- In [I4/mmm], (001) surface: r²SCAN work function 3.96 eV [measured: In (I4/mmm): work function = 4.09 eV (polycrystal, photoelectric effect)]
- RhPb2 [I4/mcm, tetragonal]: Ziman's formula (on r²SCAN's electron-phonon coupling, with PBEsol's spin-orbit correction) rise of the phonon-limited resistivity with temperature at 300 K in r2SCAN, with any correction for spin-orbit coupling 0.340 % per K
- TlCaAsO4·6H2O [Pmn21, orthorhombic]: DD-r²SCANH with spin-orbit coupling calculated band gap 7.66 eV
- GdSnTe [P4/nmm]: r²SCAN+rVV10 (remark: the magnetic order is undecided) largest atomic moment 7.09 μB, magnetisation 0.00 T, size of the spin polarisation at Fermi level 0.00 %, lead of parallel spins over the best other order -2 meV per magnetic atom
- indium(III) arsenide (InAs), gap: own, wavelength: 193, period: 100, width: 30, height: 150: r²SCAN+rVV10, with independent particles film's refractive index n at 193 nm 1.21, film's extinction coefficient k at 193 nm 2.46
- In3SbS6 [P21/m, monoclinic], (201) face: r²SCAN+rVV10 surface energy 0.30 J/m²
- Fe4CoAl5 [P4/mmm, tetragonal], (110) face: r²SCAN surface energy 1.90 J/m²
- CdIn2Se2S2 [P-42m, tetragonal]: r²SCAN+rVV10 volume 26.8 Å³ per atom
- Hg3SeF4 [Cc]: r²SCAN+rVV10 shear modulus 9 GPa, Young's modulus 25 GPa
- Sc2WO6 [P321, trigonal]: HSE calculated band gap 4.55 eV
- SrBe3O4 [P-62c, hexagonal], (10-10) face: r²SCAN surface energy 1.29 J/m²
- Ca2RhPtP2 [Pmc21, orthorhombic]: r²SCAN density 6.94 g/cm³, energy above competing phases 166 meV/atom, cohesive energy 4.73 eV/atom, states at Fermi level 0.54 per eV per atom
- CsGdCdSe3 [Cmcm, orthorhombic], gap: own, wavelength: 193, period: 100, width: 30, height: 150: r²SCAN, with independent particles film's refractive index n at 193 nm 1.94, film's extinction coefficient k at 193 nm 1.58
- NaMgSn [Imm2, orthorhombic]: r²SCAN density 3.47 g/cm³, energy above competing phases 84 meV/atom, cohesive energy 2.20 eV/atom, states at Fermi level 0.28 per eV per atom
- Bi2CuFeO6 [P21/c]: r²SCANh calculated band gap 0.98 eV
- spinel MgSc2Te4, (310) face: r²SCAN surface energy 0.49 J/m²
- Al4SiO8 [P-1, triclinic]: r²SCAN+rVV10 net magnetic moment 0.00 μB per atom
- Nb3Si2 [P4/mbm, tetragonal]: r²SCAN+rVV10 shear modulus 124 GPa, Young's modulus 310 GPa
- wurtzite GaP [P63mc]: G0W0 with spin-orbit coupling calculated band gap 2.31 eV [measured: GaP (P63mc): band gap = 2.19 eV (nanostructure, film, 10 K, photoluminescence excitation)]
- Ba3SrNb2O9 [P63/m]: r²SCAN volume 16.5 Å³ per atom [measured: volume = 16.36 Å³/atom (diffraction)]
- LaGaTe2 [Cmcm, orthorhombic]: r²SCAN+rVV10 bulk modulus 49 GPa
- LaBi3Te6 [R3m]: r²SCAN+rVV10 net magnetic moment 0.00 μB per atom
- MgCd7Te8 [F-43m, cubic]: a fit to the RPA's screening (on r²SCAN's bands) inverse range of the screening 1.12 Å⁻¹
- ZnBeSe2 [I-42d]: r²SCAN lattice thermal conductivity along a at 300 K by the Boltzmann equation in r2SCAN 17.76 W/(m K), lattice thermal conductivity along b at 300 K by the Boltzmann equation in r2SCAN 17.76 W/(m K), lattice thermal conductivity along c at 300 K by the Boltzmann equation in r2SCAN 18.15 W/(m K), free path beyond which half of the heat is carried at 300 K by the Boltzmann equation in r2SCAN 170.5 nm, mean lattice thermal conductivity with one isotope of each element at 300 K by the Boltzmann equation in r2SCAN 19.16 W/(m K), share of the heat-carrying phonons' scattering that is by four-phonon collisions at 300 K by the Boltzmann equation in r2SCAN 7.8 %